{"formula": "Al3GaAs4", "sg": "Cm, monoclinic", "xc": "DFT-PBE", "hole eff. mass (directional harmonic avg.) [m_e]": 0.236}
{"formula": "MoY2N2O2", "sg": "P-6m2, hexagonal", "case": "at a pressure of 2.5 GPa", "xc": "DFT-r2SCAN", "density of states within about 0.2 eV of the Fermi energy [states/eV per atom]": 0.168, "maximum local spin moment [μB]": 0.631}
{"formula": "Zn2AgAu", "sg": "Fm-3m, cubic", "case": "(001) biaxial strain, ε = +1.6%", "xc": "DFT-PBEsol", "remark": "without LO-TO splitting", "maximum zone-center phonon frequency (no LO-TO splitting) [cm-1]": 158}
{"formula": "GaIn3Se3S", "sg": "P3m1, trigonal", "case": "(0001) biaxial strain, ε = -2.4%", "xc": "PBE+D3(BJ)", "hole eff. mass (directional harmonic avg.) [m_e]": 0.245, "strain energy [meV/atom]": 9.706, "average of the two in-plane principal stresses (tension taken as positive) [GPa]": -2.325}
{"formula": "FeTiSr2O6", "sg": "Fm-3m, cubic", "case": "at the lattice parameters of Sr2RuFeO6", "xc": "DFT-HSE06", "calculated VBM–CBM gap [eV]": 0.0}
{"formula": "SiSn", "sg": "I-4m2, tetragonal", "case": "at a pressure of 2 GPa", "xc": "DFT-PBEsol", "density of states within about 0.2 eV of the Fermi energy [states/eV per atom]": 0.388, "average Fermi velocity [10⁵ m/s]": 12.78}
{"formula": "Cu2GaAlO4", "sg": "P-3m1", "xc": "DFT-PBEsol", "Hill shear modulus [GPa]": 70.66, "Young's modulus (Voigt–Reuss–Hill average) [GPa]": 186.7, "elastic stiffness constant C11 [GPa]": 267.9, "elastic stiffness constant C12 [GPa]": 82.53, "elastic stiffness constant C13 [GPa]": 102.5}
{"formula": "TiO2", "sg": "P42/nmc", "xc": "PBEsol+U", "volume per atom [Å3/atom]": 10, "measured": "TiO2 (P42/mnm): volume = 10.41 Å³/atom (diffraction)"}
{"formula": "Ni2LaGe2", "sg": "I4/mmm, tetragonal", "case": "+0.5% [001] uniaxial strain", "xc": "PET-OMat-S (machine-learned potential)", "volume per atom [Å3/atom]": 18}
{"formula": "ZrHfAs4", "sg": "Pmn21, orthorhombic", "case": "(100) biaxial strain, ε = +3%", "xc": "DFT (LDA)", "unit-cell parameter a [Å]": 3.563, "cell length b [Å]": 6.915, "c lattice constant [Å]": 9.168, "D_calc [g/cm3]": 8.371, "mean nearest-neighbor separation [Å]": 2.715, "shortest Zr nearest-neighbour distance [Å]": 2.798}
{"formula": "NbTi2HfSi4", "sg": "Pmmm, orthorhombic", "case": "(001) biaxial strain, ε = +2.4%", "xc": "vdW-DF", "density of states within about 0.2 eV of the Fermi energy [states/eV per atom]": 0.577}
{"formula": "Ta2O5", "sg": "Pbam, orthorhombic", "case": "(001) biaxial strain, ε = -1%", "xc": "PBE0", "calculated min. direct gap [eV]": 5.216, "measured": "unstrained Ta2O5 (Amm2): band gap = 4.0 eV (powder, diffuse reflectance)"}